| crystal | symmetry | case | method | result | measured |
|---|---|---|---|---|---|
| Pt3IrGe2Si2 | Pm, #6 | +3% biaxial strain in the (010) plane | GGA-PBEsol | unit-cell parameter a 5.756 Å; cell parameter along the b axis 3.493 Å; c lattice constant 6.208 Å; ρ 13.02 g/cm³; average nearest-neighbour interatomic distance 2.457 Å; shortest Ir–X distance (X in the first shell) 2.410 Å | - |
| Ge3Si3N8 | P-6, #174 | +1.2% biaxial strain in the (0001) plane | GGA-PBE | unit-cell parameter a 7.980 Å; c lattice constant 3.001 Å; ρ 4.155 g/cm³; average nearest-neighbour interatomic distance 1.785 Å; shortest N–X distance (X in the first shell) 1.756 Å; maximum first-shell N–neighbour separation r_max 1.886 Å | - |
| Ba2TiPbO6 | P4/mmm | - | r²SCAN | unit-cell parameter a 5.841 Å; c lattice constant 4.169 Å; ρ 7.305 g/cm³; average nearest-neighbour interatomic distance 2.189 Å | - |
| LaBiAl2O6 | I-42m, #121 | +1.2% biaxial strain in the (001) plane | r²SCAN | unit-cell parameter a 5.389 Å; c lattice constant 7.541 Å; ρ 7.549 g/cm³; average nearest-neighbour interatomic distance 2.022 Å; shortest O–X distance (X in the first shell) 1.885 Å; maximum first-shell O–neighbour separation r_max 1.926 Å | - |
| CdZnO2 | Cm | -0.5% uniaxial strain along [010] | GGA-PBE | unit-cell parameter a 11.38 Å; cell parameter along the b axis 3.393 Å; c lattice constant 6.031 Å; ρ 6.069 g/cm³; average nearest-neighbour interatomic distance 2.051 Å; shortest O–X distance (X in the first shell) 1.984 Å | - |
| LaCuSTe | P2_1/c, #14 | - | r²SCAN | unit-cell parameter a 6.509 Å; cell parameter along the b axis 7.786 Å; c lattice constant 7.512 Å; ρ 6.338 g/cm³; average nearest-neighbour interatomic distance 2.530 Å; lattice parameter β (conventional cell) 94.69 ° | a = 6.495, b = 7.769, c = 7.466 Å (153 K, X-ray diffraction, on the paper's own axes) |
| La2Al3In | Pmm2, #25 | +2% biaxial strain in the (001) plane | GGA-PBEsol | unit-cell parameter a 3.900 Å; cell parameter along the b axis 4.786 Å; c lattice constant 8.068 Å; ρ 5.223 g/cm³; average nearest-neighbour interatomic distance 2.877 Å; shortest In–X distance (X in the first shell) 2.743 Å | - |
| Mo3ReS5Se3 | P3m1 | - | PBE+D3(BJ) | unit-cell parameter a 3.211 Å; c lattice constant 24.43 Å; ρ 6.633 g/cm³; average nearest-neighbour interatomic distance 2.440 Å; shortest Re–X distance (X in the first shell) 2.388 Å; maximum first-shell Re–neighbour separation r_max 2.390 Å | - |
| InGa3Se3S | P3m1, #156 | +0.75% biaxial strain in the (0001) plane | PBE+D3(BJ) | unit-cell parameter a 3.821 Å; c lattice constant 15.87 Å; ρ 4.907 g/cm³; average nearest-neighbour interatomic distance 2.501 Å; shortest Ga–X distance (X in the first shell) 2.418 Å; maximum first-shell Ga–neighbour separation r_max 2.612 Å | - |
| MoTe2 | P2_1/m, #11 | - | PBE+D3(BJ) | unit-cell parameter a 6.336 Å; cell parameter along the b axis 3.469 Å; c lattice constant 13.27 Å; ρ 8.019 g/cm³; average nearest-neighbour interatomic distance 2.729 Å; lattice parameter β (conventional cell) 94.05 ° | a = 6.328, b = 3.475, c = 13.861 Å (1T' monoclinic, single crystal, synchrotron XRD, on the paper's own axes), density = 7.67 g/cm³ (β, monoclinic) |
| ScIn2GaO6 | P-6m2, #187 | at 4 GPa | GGA-PBE | unit-cell parameter a 3.403 Å; c lattice constant 12.30 Å; ρ 5.928 g/cm³; average nearest-neighbour interatomic distance 2.042 Å; shortest In–X distance (X in the first shell) 2.213 Å; maximum first-shell In–neighbour separation r_max 2.231 Å | - |
| Si7C4Ge3 | R3m | at 1.5 GPa | rev-vdW-DF2 | unit-cell parameter a 3.035 Å; c lattice constant 74.51 Å; ρ 3.876 g/cm³; average nearest-neighbour interatomic distance 2.071 Å; shortest C–X distance (X in the first shell) 1.857 Å; maximum first-shell C–neighbour separation r_max 1.917 Å | - |
| Zr3GeO8 | I-42m, #121 | +1.6% biaxial strain in the (001) plane | GGA-PBEsol | unit-cell parameter a 5.083 Å; c lattice constant 10.32 Å; ρ 5.908 g/cm³; average nearest-neighbour interatomic distance 1.961 Å; shortest O–X distance (X in the first shell) 1.795 Å; maximum first-shell O–neighbour separation r_max 2.162 Å | unstrained Zr3GeO8 (I-42m): a = 5.005, c = 10.452 Å (diffraction) |
| Ba2In2O5 | Ima2 | +1.5% uniaxial strain along [001] | GGA-PBE | unit-cell parameter a 16.74 Å; cell parameter along the b axis 6.210 Å; c lattice constant 6.135 Å; ρ 6.086 g/cm³; average nearest-neighbour interatomic distance 2.243 Å; shortest Ba–X distance (X in the first shell) 2.673 Å | Ba2In2O5 (Ima2): a = 16.754, b = 6.105, c = 5.973 Å (diffraction, on the paper's own axes) |
| HfZrO4 | P-4m2, #115 | +2% biaxial strain in the (001) plane | GGA-PBE | unit-cell parameter a 3.678 Å; c lattice constant 5.217 Å; ρ 7.854 g/cm³; average nearest-neighbour interatomic distance 2.091 Å; shortest Hf–X distance (X in the first shell) 2.086 Å; maximum first-shell Hf–neighbour separation r_max 2.086 Å | - |
| TlI | - | freestanding sheet | GGA-PBE | unit-cell parameter a 5.008 Å; average nearest-neighbour interatomic distance 3.339 Å; out-of-plane distance between the outermost atoms 3.346 Å; shortest Tl–X distance (X in the first shell) 3.339 Å; maximum first-shell Tl–neighbour separation r_max 3.541 Å | - |
| La2TiO5 | Pnma | -1% biaxial strain in the (010) plane | r²SCAN | unit-cell parameter a 10.92 Å; cell parameter along the b axis 3.959 Å; c lattice constant 11.32 Å; ρ 5.505 g/cm³; average nearest-neighbour interatomic distance 2.065 Å; shortest Ti–X distance (X in the first shell) 1.781 Å | La2TiO5 (Pnma): a = 10.97, b = 3.93, c = 11.37 Å (diffraction, on the paper's own axes); unstrained La2TiO5 (Pnma): density = 5500 kg/m³ |
| α-Ga2O3 | R-3c, #167 | - | r²SCAN | unit-cell parameter a 4.985 Å; c lattice constant 13.44 Å; ρ 6.457 g/cm³; average nearest-neighbour interatomic distance 1.925 Å; shortest Ga–X distance (X in the first shell) 1.925 Å; maximum first-shell Ga–neighbour separation r_max 2.073 Å | a = 4.982, c = 13.433 Å (powder), density = 6.44 g/cm³ (α, X-ray density) |
| CsVAs2Te7 | C2, #5 | - | GGA-PBE | unit-cell parameter a 10.80 Å; cell parameter along the b axis 11.72 Å; c lattice constant 7.583 Å; ρ 4.318 g/cm³; average nearest-neighbour interatomic distance 2.771 Å; lattice parameter β (conventional cell) 100.7 ° | - |
| PbSe | Cmcm, #63 | - | rev-vdW-DF2 | unit-cell parameter a 4.280 Å; cell parameter along the b axis 11.98 Å; c lattice constant 4.473 Å; ρ 8.284 g/cm³; average nearest-neighbour interatomic distance 2.846 Å | PbSe (Fm-3m): density = 8.15 g/cm³ (300 K) |
| Ga2Al2B3As7 | I-4m2, #119 | at 2.5 GPa | GGA-PBEsol | unit-cell parameter a 3.664 Å; c lattice constant 37.78 Å; ρ 4.912 g/cm³; average nearest-neighbour interatomic distance 2.229 Å; shortest Al–X distance (X in the first shell) 2.376 Å; maximum first-shell Al–neighbour separation r_max 2.396 Å | - |
| Sb2STe2 | R3m | - | PBE+D3(BJ) | unit-cell parameter a 4.144 Å; c lattice constant 28.68 Å; ρ 6.198 g/cm³; average nearest-neighbour interatomic distance 2.899 Å | - |
| Mg6MnNiO8 | P4/mmm, #123 | - | PBE+U | unit-cell parameter a 4.282 Å; c lattice constant 8.561 Å | - |
| VPtS4 | P2/m, #10 | at 6 GPa | GGA-PBEsol | unit-cell parameter a 4.842 Å; cell parameter along the b axis 3.341 Å; c lattice constant 5.894 Å; ρ 6.517 g/cm³; average nearest-neighbour interatomic distance 2.344 Å | - |